HSE06@PBE predicts that the (001) facet of monoclinic hafnium(IV) selenide (No. 14) (6.6 Å film) has a computed band gap of 2.27 eV. Measurements on bulk HfSe2 (1T) find a band gap of 1.1 eV (indirect).
DFT-PBE gives the (110) facet of tetragonal AlCu (No. 123) (5.9 Å film) (remark: doubtful: it includes the strain energy of another functional's geometry) a γ_surf of 1.07 J m-2.
PBE+D3(BJ) predicts that a sheet of NbSSe (R3m) (1 layer) (remark: doubtful) has a work function of 5.60 eV.
DFT-PBE gives an As-for-Si substitution (next to 2 Ge, 2 Si and 8 Ti) in orthorhombic Ti4Si3Ge (No. 69) (16.7% As) a DOS within ~0.4 eV of EF of 0.632 states/eV per atom.
r2SCAN+D3(BJ) gives a two-dimensional structure of rhombohedral Sb2STe2 (No. 160) (2 layers) (remark: doubtful: it includes the strain energy of another functional's geometry) a cleavage energy Ecl of 0.39 J m-2.
PBE+D3(BJ) gives a sheet of Sn4SeS7 (P3m1) (2 layers) a computed band gap of 1.28 eV.
SCAN predicts that SnSiO4 (Pc) has a computed maximum bandgap in the neighbourhood of the Fermi energy of 3.401 eV and a computed energy of the lowest unoccupied state relative to the highest occupied state of 3.401 eV.
DFT-r2SCAN gives the (11-20) facet of NiAs-type nickel sulphide (6.8 Å film) a work function of 5.06 eV.
DFT (LDA) predicts that a neutral native Te interstitial in trigonal HfPtSe2Te2 (No. 156) (24-atom cell) has a DOS within ~0.4 eV of EF of 0.359 states/eV per atom.
DFT-r2SCAN gives neutral H in an interstitial position in rhombohedral TiW2B6 (No. 166) (36-atom cell, from the pure elements) an E_f of 2.46 eV.
HSE06@PBE predicts that the (001) facet of reidite (zirconium(IV) silicate) (No. 88) (7.8 Å film) has a computed band gap of 6.30 eV. In the lab, bulk ZrSiO4 (I41/amd) shows a band gap of 7.1 eV (estimate from synchrotron-excited luminescence spectra).
DFT-PBEsol gives a B-for-N substitution (site 1 of 2) in orthorhombic Hf4CN3 (No. 65) (8.33% B) a DOS within ~0.4 eV of EF of 0.235 states/eV per atom.